Simulation summary

crystal	space group	case	expt.	method	remark	formation energy [eV per atom]
MoHfCN	R3m	-	-	PET-OMat-S (machine-learned potential)	-	-0.82
TiB	Pnma	-	formation enthalpy -160.25 kJ/mol (298 K)	r2SCAN	-	-0.89
AlBi2ScO6	Imm2	-	-	PBEsol	doubtful: it includes the strain energy of another functional's geometry	-2.15
GeSb2S4	R-3m	-	-	r2SCAN	doubtful: it includes the strain energy of another functional's geometry	-0.04
orthorhombic lanthanum indium oxide	Pnma	-	-	optB88-vdW	doubtful: it includes the strain energy of another functional's geometry	-2.79
AlTiO3	R3c	-	-	r2SCAN	doubtful: it includes the strain energy of another functional's geometry	-3.11
ordered HfS0.25Se1.5Te0.25	P3m1	-	-	PBE	doubtful: it includes the strain energy of another functional's geometry	-1.36
SrBaZr2O6	Pmm2	-	-	PBEsol	-	-3.38
Ag3Gd2CsSe5	Cmcm	-	-	PBE+U	-	-1.34
Hf3TiO8	Amm2	-	-	r2SCAN	doubtful: it includes the strain energy of another functional's geometry	-3.68
BaSi2 (barium silicide)	P6/mmm	-	BaSi2 (Pnma): formation enthalpy -140 kJ/mol (powder, Knudsen effusion vapour pressures)	r2SCAN	-	-0.38
NbHfN2	P-6m2	-	-	PET-OMat-S (machine-learned potential)	-	-1.32
ordered Sn0.25Si0.75O2	P3m1	-	-	r2SCAN	doubtful: it includes the strain energy of another functional's geometry	-2.56
AlCo	P4/nmm	-	AlCo (Pm-3m): formation enthalpy -26.4 kcal/mol (298 K)	RPBE	-	-0.25
Ni6Ge2Si	P-6	-	-	r2SCAN	doubtful: it includes the strain energy of another functional's geometry	-0.34
ZrMo3N4	Cmmm	-	-	revPBE	doubtful: it includes the strain energy of another functional's geometry	-0.53
CrNb2N3	Immm	-	-	WC	doubtful: it includes the strain energy of another functional's geometry	-0.96
CuGeSeTe	P4/mmm	-	-	r2SCAN	-	-0.02
Ga3PAsSb	P3m1	-	-	MS2	doubtful: it includes the strain energy of another functional's geometry	-0.23
ordered Ta0.5Nb0.5P	Pmm2	ordering with Pmm2 symmetry, 25% of pairs unlike	-	LAK	doubtful: it includes the strain energy of another functional's geometry	-0.99
MgTi2O5 (magnesium dititanate)	Pmmn	-	MgTi2O5 (Cmcm): formation enthalpy -2509 kJ/mol (298 K, NIST-JANAF thermochemical tables)	SevenNet-l3i5 (machine-learned potential)	-	-2.86
SnRb2Br4Cl2	I4/mmm	-	-	AM05	-	-1.44
CdSnO2	Cm	-	-	r2SCAN+D3(BJ)	doubtful: it includes the strain energy of another functional's geometry	-1.39
ordered Sn0.25Ge0.5Si0.25O2	Cmmm	-	-	PBEsol	-	-1.99
Ti3Mo3C2N4	P-3m1	-	-	PET-MAD-S 1.6 (machine-learned potential)	-	-0.74
ordered RuGe0.2Si0.8	R-3m	-	-	r2SCAN	-	-0.55
SnGeSSe	Pm	-	-	LDA	doubtful: it includes the strain energy of another functional's geometry	-0.37
ordered Sc0.5Al0.5N	P3m1	-	-	SevenNet-0 (machine-learned potential)	-	-1.49
NbBiCs4Cl12	R-3m	-	-	PET-OMat-S (machine-learned potential)	-	-1.77
Sr2SnNbO6	P4/mmm	-	-	PBEsol	-	-2.61
HfTiO2	R-3m	-	-	r2SCAN	doubtful: it includes the strain energy of another functional's geometry	-2.40
Ru4Pt	P-3m1	-	-	PET-OMat-S (machine-learned potential)	-	0.00